DFT results

r2SCAN gives Hf3Nb5Ru4 (space group I4/mmm, no. 139) (uniaxial strain ε = +2% along [001]) a lattice parameter a of 4.477 Å, a c-axis lattice parameter of 20.84 Å, a density of 11.17 g/cm³, an avg. NN distance rNN of 2.796 Å, a min. Nb–1NN distance of 2.747 Å and a longest Nb–neighbour distance in the first coordination sphere of 3.246 Å.

r2SCAN gives AsGa2In2N3 (space group Pmm2, no. 25) (under biaxial strain of +3.6% in the (010) plane) a lattice parameter a of 3.605 Å, a cell length b of 3.518 Å, a c-axis lattice parameter of 10.48 Å, a density of 6.072 g/cm³, an avg. NN distance rNN of 2.135 Å and a min. N–1NN distance of 2.030 Å.

r2SCAN gives HgI3Na (space group C2/m, no. 12) a lattice parameter a of 19.78 Å, a cell length b of 4.644 Å, a c-axis lattice parameter of 9.061 Å, a density of 4.943 g/cm³, an avg. NN distance rNN of 2.875 Å and a β (conventional cell) of 102.7 °.

As measured, MoN4Zn3 (Pmn21) has a = 6.549, b = 5.673, c = 5.311 Å (295 K, diffraction, on the paper's own axes). r2SCAN predicts that MoN4Zn3 (space group Pmn21, no. 31) (under biaxial strain of -1% in the (001) plane) has a lattice parameter a of 6.434 Å, a cell length b of 5.566 Å, a c-axis lattice parameter of 5.337 Å, a density of 6.048 g/cm³, an avg. NN distance rNN of 1.916 Å and a min. Mo–1NN distance of 1.852 Å.

r2SCAN predicts that NiPtSi (space group P3m1, no. 156) (uniaxial strain ε = +1.2% along [1-100]) has a lattice parameter a of 3.886 Å, a c-axis lattice parameter of 6.237 Å, a density of 11.57 g/cm³, an avg. NN distance rNN of 2.318 Å, a min. Pt–1NN distance of 2.382 Å and a longest Pt–neighbour distance in the first coordination sphere of 2.842 Å.

PBEsol gives FeSc5Te6 (space group P-31m, no. 162) a lattice parameter a of 7.025 Å, a c-axis lattice parameter of 6.710 Å, a density of 6.058 g/cm³ and an avg. NN distance rNN of 2.840 Å.

r2SCAN predicts that CoFeSiTi (space group F-43m, no. 216) has a lattice parameter a of 5.680 Å, a density of 6.913 g/cm³, an avg. NN distance rNN of 2.460 Å, a min. Ti–1NN distance of 2.460 Å and a longest Ti–neighbour distance in the first coordination sphere of 2.460 Å.

r2SCAN gives CHfInSc2 (space group P4/mmm, no. 123) (uniaxial strain ε = +1.5% along [110]) a lattice parameter a of 4.550 Å, a c-axis lattice parameter of 4.503 Å, a density of 7.042 g/cm³, an avg. NN distance rNN of 2.448 Å, a min. In–1NN distance of 3.188 Å and a longest In–neighbour distance in the first coordination sphere of 3.246 Å.